Compound & Space group & Case & Functional & Remark & Average volume per atom [Å^3/atom] & experimental value \\
\hline
In3AlN2As2 & Cm & - & DFT-LDA & - & 20.9 & - \\
CdZnSe2 & P-4m2 & +1% biaxial strain in the (001) plane & r2SCAN meta-GGA & - & 25.8 & - \\
CaCdSe2 & R-3m & - & r2SCAN meta-GGA & - & 24.7 & - \\
Ta2Ge & I4/mmm & - & PET-MAD-S 1.6 (machine-learned potential) & - & 17.2 & - \\
Cd3Zn2SeTe4 & I-4m2 & - & DFT (PBEsol) & - & 30.3 & - \\
ScInS2 & P6_3/mmc & (0001) in-plane biaxial strain of -3% & PBEsol+D3(BJ)-ATM & - & 19.6 & - \\
AgMgSbO4 & I-4 & - & HISS & - & 17.1 & - \\
monoclinic AlNbO4 & - & +1.5% [010] uniaxial strain & r2SCAN meta-GGA & - & 11.8 & - \\
NiWO4 & P2/c & - & DFT (PBEsol) & not the ground state & 10.4 & volume 10.65 Å³/atom (diffraction) \\
baddeleyite-type HfO2 & - & 6 GPa & r2SCAN meta-GGA & - & 11.0 & HfO2 (P21/c) at ambient pressure: volume 11.53 Å³/atom (diffraction) \\
BaZrF6 & Fm-3m & - & DFT (PBEsol) & - & 24.3 & BaZrF6 (Cmme): volume 15.02 Å³/atom (293 K, diffraction) \\
SrTiSi2O7 & Cmcm & - & HSE06 hybrid DFT & - & 12.5 & - \\
MgCN2 & C2/m & - & DFT-LDA & - & 10.6 & - \\
SrMg2Bi2 & I4/mmm & (001) in-plane biaxial strain of +2% & optB88-vdW & - & 31.8 & - \\
B20 FeSi & - & (001) in-plane biaxial strain of +2% & r2SCAN meta-GGA & - & 11.0 & - \\
PtSi & P4/nmm & - & PET-OMAD-S (machine-learned potential) & - & 14.4 & PtSi (Pnma): volume 14.79 Å³/atom (diffraction) \\
Ga3In2Bi5 & I-4m2 & +2.4% biaxial strain in the (100) plane & r2SCAN meta-GGA & - & 35.7 & - \\
CsMg4P2As & P4/mmm & - & LAK & - & 26.0 & - \\
AgCu2PS4 & Pmn2_1 & (001) in-plane biaxial strain of -1.6% & PET-OMat-S (machine-learned potential) & - & 18.4 & - \\
Y3GeSe2 & C2/m & - & r2SCAN+SOC & - & 24.6 & - \\
Mg6IrRh2Cu3 & C2/m & 6 GPa & HSE06 hybrid DFT & - & 14.2 & - \\
ZnAl2SnSb4 & I-42m & - & r2SCAN meta-GGA & - & 30.5 & - \\
BaMg2Ag3 & P6/mmm & - & r2SCAN+SOC & - & 24.0 & - \\
MgHgSn2As3P & P1 & +0.75% biaxial strain in the (001) plane & PET-OMat-S (machine-learned potential) & - & 28.5 & - \\